First-principles data

1. CuCNSe (R3m, rhombohedral): PBEsol bulk modulus 48 GPa
2. intermetallic TiAu5 (Cmmm, orthorhombic): PET-OMat-S (machine-learned potential) bulk modulus 131 GPa
3. lanthanum silver cadmium phosphide LaAgCdP2 (P3m1, trigonal): PET-OMat-S (machine-learned potential) bulk modulus 71 GPa
4. rock-salt zinc oxide: PBEsol bulk modulus 189 GPa; vs experiment: bulk modulus 191 GPa (powder, 300 K, X-ray P-V-T Birch-Murnaghan fit)
5. Hf2Ti2PdCu (Cmmm), 1 + 1 superlattice: MACE-MPA-0 (machine-learned potential) bulk modulus 121 GPa
6. Co2Ni2In2BiSb (Pm, monoclinic), (1+1) SL: PET-OMat-S (machine-learned potential) bulk modulus 102 GPa
7. intermetallic AgAu (Pmma, orthorhombic), (1+1) SL: HISS bulk modulus 116 GPa
8. lutetium bismuth oxide LuBiO4 (C2/c, monoclinic): SevenNet-l3i5 (machine-learned potential) bulk modulus 114 GPa
9. CdHgTe2 (P3m1), 1 + 1 superlattice: Stillinger-Weber (force field) bulk modulus 42 GPa
10. intermetallic Nb2Co4AlGa (P4/nmm, tetragonal), (2+2) SL: MACE-MPA-0 (machine-learned potential) bulk modulus 209 GPa
11. intermetallic MnNi2Pd2Cu3 (P4mm, tetragonal), (1+1) SL: PET-OMat-S (machine-learned potential) bulk modulus 142 GPa
12. intermetallic FeNi4 (I4/m, tetragonal): SevenNet-l3i5 (machine-learned potential) bulk modulus 173 GPa
13. NbWIr6 (P-3m1), 2 + 2 superlattice: MACE-MPA-0 (machine-learned potential) bulk modulus 390 GPa
14. cesium zinc phosphide CsZnP (P6_3/mmc, hexagonal): r2SCAN bulk modulus 39 GPa
15. chromium molybdenum phosphide CrMoP2 (P-6m2, hexagonal), (2+2) SL: HSEsol bulk modulus 244 GPa
16. AgCuCdSnSe2S2 (C2), 1 + 1 superlattice: MACE-MPA-0 (machine-learned potential) bulk modulus 48 GPa
17. intermetallic HfTiIr (Imma, orthorhombic): PET-OMat-S (machine-learned potential) bulk modulus 174 GPa
18. intermetallic W8CoNi (P4/n, tetragonal), (2+2) SL: PET-OMat-S (machine-learned potential) bulk modulus 260 GPa
19. intermetallic Cu3Ag3In2 (R-3m, rhombohedral), (1+1) SL: PBEsol bulk modulus 116 GPa
20. CaRhSi (P4/nmm): PET-OMat-S (machine-learned potential) bulk modulus 61 GPa
21. niobium molybdenum arsenide NbMoAs2 (Imm2, orthorhombic), (1+1) SL: PBEsol bulk modulus 190 GPa
22. Zr2PtCo3Si2Ge2 (Pm, monoclinic), (2+2) SL: MACE-MPA-0 (machine-learned potential) bulk modulus 178 GPa
23. intermetallic Ti2W4MnCo (P-4m2, tetragonal), (1+1) SL: MACE-MPA-0 (machine-learned potential) bulk modulus 230 GPa
24. Ta2Te2Se3S3 (Pm, monoclinic), (1+1) SL: PET-MAD-S 1.6 (machine-learned potential) bulk modulus 34 GPa